Computed values

compound, symmetry, theory, result, experiment
stannite Cu2HgGeTe4, -, r2SCAN+rVV10, average Bader charge of Cu 0.21 e; average Bader charge of Hg 0.14 e; average Bader charge of Ge 0.42 e; average Bader charge of Te -0.24 e, -
Ca2AuO2Cl, R-3m, r²SCAN, energy above the ground-state hull 0.0 meV atom⁻¹; E_coh 4.79 eV atom⁻¹; density 5.05 g/cc; E_form (SOC) -2.360 eV atom⁻¹, -
CoIn2, P4/mmm, r²SCAN, 3d-projected electron count per Co site in the occupied bands 8.0; Co 3d-band center vs. E_F (occupied states) -1.95 eV; 5s-projected electron count per In site in the occupied bands 1.1; In 5s-band center vs. E_F (occupied states) -6.25 eV; 5p-projected electron count per In site in the occupied bands 2.1; In 5p-band center vs. E_F (occupied states) -3.74 eV, -
Sc4SnC2As, P-6m2, r²SCAN, intraband plasma frequency 4.91 eV; rms band velocity at the Fermi level 8.93 ×10⁵ m/s; ρ_0λ product 18.6 ×10⁻¹⁶ Ω m²; lowest Drude plasma frequency 0.24 eV; max. plasma freq. 6.01 eV; resistivity–mean free path product along the best axis 12.4 ×10⁻¹⁶ Ω m², -
Cs3Pu2ZrSe6, No. 12, r2SCAN+rVV10, volume magnetization μ_0M 0.33 T; P(E_F) 100 %, -
C18H18N2O, No. 2, r2SCAN+rVV10, d_NN(C–H) 1.08 angstrom; d_NN(C–N) 1.32 angstrom; d_NN(C–O) 1.35 angstrom; nearest-neighbour C–C distance 1.37 angstrom, -
Sc3Ga2, No. 140, r²SCAN, "lightness (L*) 77; color coordinate a* 3; CIELAB yellow-blue coordinate b* 5; CIE 1976 a,b chroma 6", -
HfZrCSb, No. 164, r²SCAN, unscreened Drude ħω_p 4.97 eV; smallest principal value of unscreened ħω_p 4.01 eV; lowest plasmon energy ħω_pl 18.53 eV; LSPR quality factor −ε′/ε″ (λ = 633 nm) 0.27; solar absorptance of an opaque sample 43 %; light transmittance τ_v of a 10 nm layer 32 %, -
Li2VOF4, No. 9, r2SCAN+U, average volume per atom 11 Å³ per atom, -
SrCoO3, Cmc21, r2SCAN+U, volume magnetization μ_0M 0.61 T; P(E_F) 63 %, SrCoO3 (Pm-3m): net moment = 0.5 μB/atom (on a bulk sample)
LaYAg2Bi4, No. 99, r2SCAN+rVV10, ρλ figure of merit along the worst transport axis 47.4 ×10⁻¹⁶ Ω m², -
Ni2Pt3Zn4, No. 12, r²SCAN, density of states at the Fermi energy 0.42 per eV per atom, -